Computed values

GGA-PBE run on L12 TiPd3 (space group Pm-3m) (remark: doubtful: it includes the strain energy of another functional's geometry) finished: E_f = -0.62 eV atom⁻¹; vs expt.: TiPd3 (P63/mmc): formation enthalpy -260 kJ/mol